Computed values

triclinic ordered MgSn$_{0.75}$Ge$_{0.25}$As$_2$ (P1)
functional: r2SCAN
V/N: 27 Å^3/atom

orthorhombic Mn$_3$Sn$_2$ (Pnma)
functional: PBEsol
V/N: 16 Å^3/atom

hcp copper (P6$_3$/mmc), biaxial ε$_∥$ = +4.5%, (0001) plane
functional: MACE-MPA-0 (machine-learned potential)
frequency of the lowest Γ-point optical mode (negative values denote imaginary frequencies): 117.6 cm⁻¹

trigonal ZrMo$_2$Se$_2$Te$_4$ (P3m1)
functional: SCAN
remark: doubtful: it includes the strain energy of another functional's geometry
ΔH$_f$: -0.6 eV atom⁻¹

tetragonal In (indium) (I4/mmm), +3% strain applied along the [001] axis
functional: r2SCAN
V/N: 27 Å^3/atom
experiment: unstrained In (I4/mmm): volume = 25.49 Å³/atom (diffraction)

Bi2Te3-type diindium tritelluride, +0.75% strain applied along the [11-20] axis
functional: HSE06+D3(BJ)
V/N: 29 Å^3/atom
experiment: unstrained In2Te3 (F-43m): volume = 35.18 Å³/atom (diffraction)

hexagonal RhPdAs (P-62m)
functional: PET-OMAD-S (machine-learned potential)
frequency of the lowest Γ-point optical mode (negative values denote imaginary frequencies): 72.92 cm⁻¹

Ga5AsSb4 (I-4), on the lattice of In5AsSb4
functional: PBEsol
C$_{44}$: 25.47 GPa
Poisson's ratio (Hill): 0.046
longitudinal acoustic velocity (polycrystalline average): 3.246 km s⁻¹
polycrystalline transverse sound velocity: 2.239 km s⁻¹
Debye temperature Θ$_D$ from the average sound velocity: 225.5 K

trigonal selenium, +3% strain applied along the [11-20] axis
functional: r2SCAN+D3(BJ)
remark: doubtful
m$_h$* (harmonic average over directions): 0.403 m_0
experiment: unstrained Se (trigonal, P3121): hole mass = 1.4 m_e (density-of-states)

orthorhombic ordered Sb$_{0.5}$P$_{3.5}$GaAl$_2$ (Imm2)
functional: PBEsol
calculated bandgap: 0.0 eV

cubic Sr$_2$ScAuO$_6$ (Fm-3m), pressurized to 6 GPa
functional: mTASK
calculated bandgap: 2.5 eV

tetragonal ZrIr$_2$Au (P4/mmm), +1% strain applied along the [001] axis
functional: PET-OMAD-S (machine-learned potential)
V/N: 16 Å^3/atom

orthorhombic Bi$_3$Sb$_2$Se (Immm)
functional: optB88-vdW
Debye temperature Θ$_D$ from the average sound velocity: 141.0 K

rhombohedral In$_4$Ga$_3$N$_6$Sb (R3m)
functional: PBEsol
average DOS within approximately ±0.4 eV of the Fermi level: 0.116 states/eV per atom

tetragonal KAlSiO$_4$ (I-4), biaxial ε$_∥$ = -1.5%, (001) plane
functional: mBEEF
m$_h$* (harmonic average over directions): 2.606 m_0
50th-percentile optical transition energy: 14.02 eV

trigonal Sc$_2$Ti$_3$N$_4$ (P-3m1)
functional: MACE-MPA-0 (machine-learned potential)
V/N: 11 Å^3/atom